First-principles data

When PbAl2SrO6 (P4/mmm) is calculated with DFT (PBEsol), the atomic volume is 11 A^3/atom.

When ordered CoSi0.5Ge0.5 (P4/mmm) (uniaxial strain ε = -1% along [110]) is calculated with PET-OMat-S (machine-learned potential), the atomic volume is 12 A^3/atom.

When sapphire (aluminum oxide) is calculated with DFT (PBEsol), the atomic volume is 9 A^3/atom. In experiments on Al2O3 (R-3c), the volume is 8.50 Å³/atom (diffraction).

When SnGeSi2O8 (Cmm2) (+1.2% uniaxial strain along [100]) is calculated with DFT (PBEsol), the atomic volume is 9 A^3/atom.

We ran MACE-MPA-0 (machine-learned potential) on ordered Ge0.25Sn0.375Si0.375 (R3m) (pressurized to 1.5 GPa) and found that its atomic volume is 26 A^3/atom.

We ran SCAN on Sn2GeSeTe2 (P-3m1) and found that its atomic volume is 28 A^3/atom.

We ran DFT (PBEsol) on NiCoSi2 (Pmn21) ((100) in-plane biaxial strain of +1.5%) and found that its atomic volume is 12 A^3/atom.

We ran DFT-LDA on Sr2TiMnO6 (P4/mmm) (P4/mmm order with 33% unlike pairs) and found that its atomic volume is 11 A^3/atom.

When Cs2TiCl6 (Fm-3m) is calculated with DFT (PBE), the atomic volume is 33 A^3/atom. Measurements on it find a volume of 29.64 Å³/atom (diffraction).

When CoMoB (Pnma) ((010) in-plane biaxial strain of -1%) is calculated with DFT (PBE), the atomic volume is 10 A^3/atom. As measured, unstrained CoMoB (Pnma) has a volume of 10.26 Å³/atom (diffraction).

We ran PET-MAD-S 1.6 (machine-learned potential) on CuRh (Cmmm) and found that its atomic volume is 13 A^3/atom.

We ran DFT (PBEsol) on ordered Hf0.4Ti0.6N (C2/m) ((001) in-plane biaxial strain of +2%) and found that its atomic volume is 11 A^3/atom.

We ran DFT (PBE) on Sn3FeSc2Mg (Pnma) and found that its atomic volume is 22 A^3/atom.

When 2H-germanium is calculated with PET-MAD-S 1.6 (machine-learned potential), the atomic volume is 23 A^3/atom. Measurements on Ge (Fd-3m) find a volume of 22.63 Å³/atom (diffraction).

We ran rigid-ion Morse (force field) on ordered SrTi0.5Zr0.5O3 (P4/mmm) (pressurized to 6 GPa) and found that its atomic volume is 13 A^3/atom.

When SnHfS4 (Cmmm) is calculated with DFT (PBE), the atomic volume is 23 A^3/atom.

We ran SevenNet-0 (machine-learned potential) on quartz-type boron phosphate (P3121) and found that its atomic volume is 10 A^3/atom. As measured, it has a volume of 9.48 Å³/atom (diffraction).

When Nb5CN4 (R-3m) (pressurized to 10 GPa) is calculated with DFT (PBEsol), the atomic volume is 10 A^3/atom.

When titanium carbide (TiC) (P3m1) is calculated with DFT (PBE), the atomic volume is 11 A^3/atom. In experiments on TiC (Fm-3m), the volume is 10.13 Å³/atom (diffraction).

When ordered ZnS0.5Se0.5 (P-4m2) is calculated with DFT (PBE), the atomic volume is 22 A^3/atom.

When Ir2Si (P63/mmc) (pressurized to 5 GPa) is calculated with DFT (PBEsol), the atomic volume is 13 A^3/atom.

We ran SevenNet-0 (machine-learned potential) on NbBiSr2O6 (Pmm2) (pressurized to 12 GPa) and found that its atomic volume is 15 A^3/atom.

We ran DFT-LDA on ordered CuGa0.5Al0.5O2 (P-3m1) and found that its atomic volume is 10 A^3/atom.

When Ag3Au (P-6m2) is calculated with DFT (PBEsol), the atomic volume is 17 A^3/atom.